{"compound": "BaB2ZrO6", "space_group": "R-3", "system": "+2% biaxial strain in the (0001) plane", "method": "HSEsol", "computed band gap [eV]": 5.7}
{"compound": "RuCoNi2Si8", "space_group": "R3m", "method": "PBEsol", "lattice constant a [Å]": 3.805, "lattice constant c [Å]": 38.08, "density [g/cm³]": 5.237, "mean distance to the nearest neighbour [Å]": 2.313, "shortest distance from Ru to its first shell of neighbours [Å]": 2.374, "longest distance from Ru to its first shell of neighbours [Å]": 2.501}
{"compound": "In3Ga5N4As4", "space_group": "P3m1", "method": "PET-MAD-S 1.6 (machine-learned potential)", "remark": "without LO-TO splitting", "highest zone-center phonon frequency [cm-1]": 635}
{"compound": "MgW", "space_group": "Cmmm", "system": "-1.5% (001) biaxial strain", "method": "PET-OMAD-S (machine-learned potential)", "lowest optical phonon at the zone centre (negative if imaginary) [cm⁻¹]": 106.3}
{"compound": "gray antimony (Sb)", "method": "revPBE+D3(BJ)", "remark": "doubtful", "density of states within about 0.2 eV of the Fermi level [states/eV per atom]": 0.103}
{"compound": "W2IrCo5", "space_group": "Amm2", "method": "MACE-MPA-0 (machine-learned potential)", "formation energy [eV/atom]": -0.1}
{"compound": "Ge2ScSb3Se8", "space_group": "C222", "method": "SCAN", "remark": "doubtful: the gap is so narrow that the bands may be crossed or inverted", "computed smallest direct gap [eV]": 0.197}
{"compound": "wurtzite InSb", "system": "(11-20) biaxial strain, ε∥ = +3%, ε⊥ = 0", "method": "PBE", "mean distance to the nearest neighbour [Å]": 2.917, "shortest distance from Sb to its first shell of neighbours [Å]": 2.917, "longest distance from Sb to its first shell of neighbours [Å]": 2.955}
{"compound": "alpha-MgCl2", "method": "LDA", "bulk modulus [GPa]": 29}
{"compound": "CuAu-ordered In0.5Ga0.5P", "method": "GW (G0W0@PBE)", "computed band gap [eV]": 1.3, "experiment": "In0.5Ga0.5P (phase not stated): band gap 1.86 eV (lattice-matched to GaAs; varies with ordering)"}
{"compound": "MgHg2STe2", "space_group": "P3m1", "method": "r2SCAN", "bulk modulus [GPa]": 43}
{"compound": "YAlO3", "space_group": "R3m", "system": "in the unit cell of ScAlO3", "method": "PBE", "computed smallest direct gap [eV]": 4.268}
{"compound": "ZrSe2", "space_group": "P-3m1", "system": "+2% strain applied along the [1-100] axis", "method": "PBE+D3(BJ)", "energy relative to the unstrained cell [meV/atom]": 2.946, "uniaxial stress, positive in tension [GPa]": 2.090}
{"compound": "rhombohedral GaF3", "method": "PBEsol", "volume [Å³/atom]": 12, "experiment": "volume 11.77 Å³/atom (293 K, diffraction)"}
{"compound": "CaInNH2", "space_group": "P-6m2", "method": "PBE+D3(BJ)", "formation energy [eV/atom]": 0.1}
{"compound": "ordered RbCl0.5Br0.5", "space_group": "P4/mmm", "system": "+3% (001) biaxial strain", "method": "PBE", "lattice constant a [Å]": 4.221, "lattice constant c [Å]": 8.153, "density [g/cm³]": 3.273, "mean distance to the nearest neighbour [Å]": 3.597, "shortest distance from Cl to its first shell of neighbours [Å]": 3.579, "longest distance from Cl to its first shell of neighbours [Å]": 3.579}
{"compound": "cubic antiperovskite Na3OI", "system": "-2.4% (001) biaxial strain", "method": "LDA", "energy relative to the unstrained cell [meV/atom]": 5.993, "mean in-plane stress, positive in tension [GPa]": -2.186}
{"compound": "HfZrTiN3", "space_group": "P3m1", "system": "+2.4% strain applied along the [11-20] axis", "method": "PBEsol", "density of states within about 0.2 eV of the Fermi level [states/eV per atom]": 0.346, "energy relative to the unstrained cell [meV/atom]": 7.087, "uniaxial stress, positive in tension [GPa]": 8.848}
{"compound": "In2AlN2As", "space_group": "Imm2", "method": "PET-MAD-S 1.6 (machine-learned potential)", "formation energy [eV/atom]": -0.4}
{"compound": "CdHg2Te3", "space_group": "Cm", "method": "Stillinger-Weber (force field)", "bulk modulus [GPa]": 42}
{"compound": "RhCoPd2", "space_group": "C2/m", "method": "SevenNet-l3i5 (machine-learned potential)", "lowest optical phonon at the zone centre (negative if imaginary) [cm⁻¹]": 95.58}
{"compound": "Fe3Co3Ga2C", "space_group": "P4mm", "method": "PET-OMat-S (machine-learned potential)", "shear modulus (Hill average) [GPa]": 82.66, "Young's modulus (Hill average) [GPa]": 214.2, "elastic constant C11 [GPa]": 309.5, "elastic constant C12 [GPa]": 91.30, "elastic constant C13 [GPa]": 137.4, "elastic constant C33 [GPa]": 226.2}
{"compound": "cubic Na2S", "system": "-0.8% (001) biaxial strain", "method": "PET-OMat-S (machine-learned potential)", "lowest optical phonon at the zone centre (negative if imaginary) [cm⁻¹]": 178.6}
{"compound": "beta-GaS", "system": "+3% (0001) biaxial strain", "method": "PBE+D3(BJ)", "volume [Å³/atom]": 23, "experiment": "unstrained GaS (P63/mmc): volume 21.57 Å³/atom (diffraction)"}
{"compound": "ZnSiO3", "space_group": "Ibam", "system": "started as C2/c", "method": "SevenNet-0 (machine-learned potential)", "volume [Å³/atom]": 14, "experiment": "ZnSiO3 (C2/c): volume 11.05 Å³/atom (diffraction)"}
{"compound": "cubic Cs2AgSbCl6", "system": "applied [110]–[001] shear of +1.8%", "method": "PET-OMAD-S (machine-learned potential)", "energy relative to the unstrained cell [meV/atom]": 0.254, "shear stress [GPa]": 0.155}
{"compound": "hexagonal perovskite RbNiCl3", "system": "(0001) biaxial strain, ε∥ = -3%, ε⊥ = 0", "method": "PBEsol", "mean distance to the nearest neighbour [Å]": 2.552, "shortest distance from Ni to its first shell of neighbours [Å]": 2.356, "longest distance from Ni to its first shell of neighbours [Å]": 2.356}
{"compound": "La2Ni2In", "space_group": "P4/mbm", "method": "PBEsol", "volume [Å³/atom]": 22}
{"compound": "Mg10GeBi", "space_group": "C2", "system": "+2.4% (001) biaxial strain", "method": "LDA", "remark": "doubtful", "energy relative to the unstrained cell [meV/atom]": 5.349}
{"compound": "ordered PbSi0.5Ge1.5", "space_group": "Cm", "method": "LDA", "volume [Å³/atom]": 26}
{"compound": "Zn2NBr", "system": "free-standing 2D crystal, +1% in-plane biaxial strain", "method": "HSE06@PBE", "computed band gap [eV]": 1.8}
{"compound": "ordered GaP0.25As0.25Sb0.5", "space_group": "P3m1", "method": "PBEsol", "volume [Å³/atom]": 25}